Crystal & Space group & System & observed & Functional & Remark & Result \\
\hline
polar orthorhombic (Pca21) ZrO2 with Al on 6.25% of the cation sites and compensating vacancies on 1.56% of the O sites & - & (001) film at -3% biaxial strain, one quasi-random Zr30Al2O63 cell & - & r2SCAN & not checked against measurements & cell length a 5.118 angstrom; b-axis lattice parameter 4.903 angstrom; c lattice parameter 5.176 angstrom \\
anatase TiO2 with 2 Ba for Ti and 2 O vacancies in 8 formula units & - & lowest arrangement found, stress-free, space group P-1, the ideal anatase cell's axes a ≤ b & - & PBEsol & not checked against measurements; the anatase cell is probably only metastable & a-axis length 3.765 angstrom; unit cell parameter b 3.917 angstrom; unit cell parameter c 10.991 angstrom; volume per formula unit 39.87 Å3; max. cell-angle deviation from 90° 9.4 degrees \\
anatase-based superlattice with TiO$_{2}$ and ZrO$_{2}$ layers parallel to the (100) plane & - & 2 and 1 cation planes in turn, stress-free, space group C2/m, the ideal anatase cell's axes & - & PBEsol & not checked against measurements & a-axis length 3.845 angstrom; unit cell parameter b 3.851 angstrom; unit cell parameter c 9.945 angstrom; volume per formula unit 36.82 Å3; max. cell-angle deviation from 90° 0.7 degrees \\
layered hexagonal (held flat) GaN & - & clamped to the wurtzite phase's (0001) plane at -1% biaxial strain & - & PBEsol & not checked against measurements & cell length a 3.151 angstrom; c lattice parameter 5.178 angstrom \\
ZrO$_{2}$:In (Pca2₁, 6.25% cation-site substitution, 1.56% of O sites vacant for charge balance) & - & (001) thin film under 0% biaxial strain, one quasirandom Zr$_{30}$In$_{2}$O$_{63}$ supercell & - & PBEsol & not checked against measurements & cell length a 5.257 angstrom; b-axis lattice parameter 5.060 angstrom; c lattice parameter 5.089 angstrom \\
HfO$_{2}$:Be (Pca2₁, 3.12% cation-site substitution, 1.56% of O sites vacant for charge balance) & - & (001) thin film under 0% biaxial strain, one quasirandom Hf$_{31}$BeO$_{63}$ supercell & - & PBEsol & not checked against measurements & cell length a 5.229 angstrom; b-axis lattice parameter 5.033 angstrom; c lattice parameter 5.033 angstrom \\
polar o-ZrO$_{2}$ with 6.25% of the cations replaced by Si & - & fully relaxed Zr$_{30}$Si$_{2}$O$_{64}$ supercell, one special quasi-random structure & - & r2SCAN+rVV10 & not checked against measurements & cell length a 5.306 angstrom; b-axis lattice parameter 5.049 angstrom; c lattice parameter 5.061 angstrom \\
Al$_{0.83}$Sc$_{0.17}$N (wurtzite), O content 6.25% of anion sites, compensating cation vacancies 2.08% of cation sites & - & fully relaxed Al$_{39}$Sc$_{8}$N$_{45}$O$_{3}$ supercell, one special quasi-random structure & - & HSE06 & not checked against measurements & cell length a 3.184 angstrom; c lattice parameter 4.975 angstrom \\
random wurtzite Zn0.833Mg0.167O alloy & - & - & - & r2SCAN & - & unit cell parameter a 3.240 angstrom; lattice constant c 5.197 Å; average Mg-O bond length, d$_{avg}$ 1.964 angstrom; average O-Zn bond length, d$_{avg}$ 1.974 angstrom \\
Hf$_{0.5}$Zr$_{0.5}$O$_{2}$:Sr (Pca2₁, 6.25% cation-site substitution, 3.12% of O sites vacant for charge balance) & - & fully relaxed Hf$_{15}$Zr$_{15}$Sr$_{2}$O$_{62}$ supercell, one special quasi-random structure & - & PBEsol & not checked against measurements & cell length a 5.266 angstrom; b-axis lattice parameter 5.040 angstrom; c lattice parameter 5.106 angstrom \\
gadolinium-doped wurtzite GaN (33.3% of cation sites) & - & (0001) thin film under -3% biaxial strain, one quasirandom Ga$_{32}$Gd$_{16}$N$_{48}$ supercell & - & LDA & not checked against measurements & cell length a 3.272 angstrom; c lattice parameter 5.465 angstrom \\
anatase cell of 16 TiO$_{2}$ units with Be occupying 1 of the Ti sites and 1 of the interstitial sites & - & most stable of the configurations tested, unstressed, P1 space group, axes in the ideal anatase setting with a ≤ b & - & PBEsol & not checked against measurements & a-axis length 3.772 angstrom; unit cell parameter b 3.775 angstrom; unit cell parameter c 9.542 angstrom; volume per formula unit 33.97 Å3; max. cell-angle deviation from 90° 0.2 degrees \\
boron-doped wurtzite Al$_{0.67}$Sc$_{0.33}$N (12.5% of cation sites) & - & fully relaxed Al$_{26}$Sc$_{16}$B$_{6}$N$_{48}$ supercell, one special quasi-random structure & - & r2SCAN+rVV10 & not checked against measurements & cell length a 3.239 angstrom; c lattice parameter 4.891 angstrom \\
L12 Ni$_{3}$Sn & - & - & a = 3.734 Å (single crystal, single-crystal X-ray diffraction) & RPBE & - & cell length a 3.769 angstrom \\
anatase TiO$_{2}$:Al,P (1 Al and 1 P at Ti sites, 8-formula-unit cell) & - & most stable of the configurations tested, unstressed, P1 space group, axes in the ideal anatase setting with a ≤ b & - & PBEsol & not checked against measurements & a-axis length 3.651 angstrom; unit cell parameter b 3.850 angstrom; unit cell parameter c 9.633 angstrom; volume per formula unit 33.85 Å3; max. cell-angle deviation from 90° 1.0 degrees \\
In$_{2}$LiRu & Fm-3m & - & a = 6.439 Å (diffraction) & RPBE & - & cell length a 6.584 angstrom \\